Calculated properties

* PaK2SbO6 (space group Fm-3m, No. 225): r²SCAN magnetization M 0.0 μB/atom
* RuCd8Cu16Si7Te8S24 (space group Cm, No. 8), (001) surface: r²SCAN (remark: may be polar) surface energy per unit area 0.6 J/m2
* Zr2ThO6 (space group C2/m, No. 12), (10-1) surface, against: GaN: r²SCAN ionization energy (IE) calculated with a semilocal XC functional 6.95 eV, E_vac − E_CBM (semilocal DFT) 1.89 eV
* Ga2ZnSiAs4 (space group P-42m, No. 111): r2SCAN+rVV10 shear modulus of elasticity 48 GPa, Young's modulus E 119 GPa
* NaZr3N3H (space group Pm-3m): r²SCAN ΔEf -1.0 eV/atom
* SnBa2Te4 (space group P21, No. 4): r2SCAN+rVV10 density 5.37 g/cm^3, E_hull (compound itself excluded from the hull) 31 meV/atom, cohesive energy of the solid 3.85 eV/atom
* NiMo3Si4 (space group R3, No. 146): r²SCAN ΔEf -0.3 eV/atom
* ReFeO5 (space group P4/n, No. 85): r2SCAN+U+rVV10 cell volume per atom 13 A^3/atom
* NbScSi (space group P4/nmm, No. 129): r²SCAN mean formation energy of a set of vacancies 2.59 eV
* Pt3SrBa3Si20 (space group Pm-3n, No. 223): r²SCAN density 4.94 g/cm^3, cohesive energy of the solid 4.80 eV/atom, N(EF) 0.39 per eV per atom
* 1T-HfTe2: r2SCAN+D4 barrier height for layer gliding 2.29 meV/Å², barrier height for layer gliding (at the higher-barrier gap where there are two) 2.29 meV/Å²
* ordered CoGe0.25Si1.75 (space group P-43m, No. 215), (110) surface, no spin: r²SCAN surface energy per unit area 1.8 J/m2
* Bi2Ti2LaNaO2 (space group P4/nmm, No. 129): r2SCAN+rVV10, with faces that a learned potential relaxed and DFT didn't E_form of a 5 nm particle from MLFF-relaxed slabs not re-relaxed in DFT -1.712 eV/atom
* monazite LaPO4: HSE (remark: without LO-TO splitting) highest-frequency Γ mode without LO–TO splitting 1104 cm-1; vs experimental value: highest zone-centre phonon 1092 cm⁻¹ (powder, 295 K, infrared absorption)
* Sc6Pb2N3S2 (space group P-3m1, No. 164): r²SCAN density 5.88 g/cm^3, E_hull (compound itself excluded from the hull) 100 meV/atom, cohesive energy of the solid 5.50 eV/atom, N(EF) 0.49 per eV per atom
* Hf2Mn4Si5 (space group Ibam): r²SCAN maximum local magnetic moment 2.74 μ_B, magnetic polarization J 0.00 T, absolute value of the spin polarization at EF 0.00 %, energy of the lowest non-ferromagnetic order relative to the ferromagnetic state -90 meV per magnetic atom
* Zr4Si4As2SeS (space group P4mm, No. 99): r²SCAN bulk modulus K 124 GPa
* M-TaNdO4: r2SCAN0 density 8.22 g/cm^3, E_hull (compound itself excluded from the hull) -65 meV/atom
* Be2GeSiAs4 (space group Pc, No. 7): r2SCAN+rVV10 cell volume per atom 19 A^3/atom
* Ca2BaLi4Si2N6 (space group C2/m, No. 12): r²SCAN bulk modulus K 99 GPa
* AlY5Si6O21 (space group C2, No. 5): GGA-PBEsol ΔEf -3.2 eV/atom
* Rh2Mo2Ti2C2N (space group P63mc, No. 186), (0001) surface, slab: large: r²SCAN r2SCAN Ead(H2O) -0.45 eV, r2SCAN Ead(NH3) -0.83 eV, r2SCAN adsorption energy difference (H2O minus NH3) 0.38 eV
* HgPd5 (space group C2/m, No. 12): LDA shear modulus of elasticity 50 GPa, Young's modulus E 138 GPa
* HoNaGe2Te4 (space group Pbam, No. 55), gap: HSE06, wavelength: 589, thickness: 500: r2SCAN+rVV10 (remark: 4f levels left out) theoretical EP at the smallest direct gap 0.00 eV
* Si3N4 (space group C2/m): r²SCAN average surface energy of the equilibrium crystal shape 1.83 J/m2, fraction of the Wulff shape covered by the predominant {hkl} family 41 %, Wulff shape flatness 1.65, Wulff shape elongation 1.04, Wulff shape sphericity Ψ 0.86, energy of formation of a 5 nm nanocrystal -0.999 eV/atom; vs experimental value: Si3N4 (phase not stated): mean surface energy 1.8 J/m² (clean powder)
* Sc4Na2S5 (space group P-3m1, No. 164), (0001) surface: r2SCAN+rVV10 WF 3.3 eV
* Na5InC12(BH4)2 (space group P21/m): r2SCAN+rVV10 magnetization M 0.0 μB/atom
* AlFeCa2O6 (space group P21/c, No. 14): r²SCAN maximum local magnetic moment 2.32 μ_B, magnetic polarization J 0.00 T, energy of the lowest non-ferromagnetic order relative to the ferromagnetic state -21 meV per magnetic atom
* ZrTa2C3 (space group P-3m1): r²SCAN bulk modulus K 301 GPa
* Tc4Mo18Ta3S47 (space group P3, No. 143), (0001) surface: r2SCAN+rVV10 surface energy per unit area 0.2 J/m2
* Nb3Ta2Ti2B4C4 (space group Immm, No. 71): r²SCAN magnetization M 0.0 μB/atom
* KIn4 (space group I4/mmm): r²SCAN ΔEf -0.3 eV/atom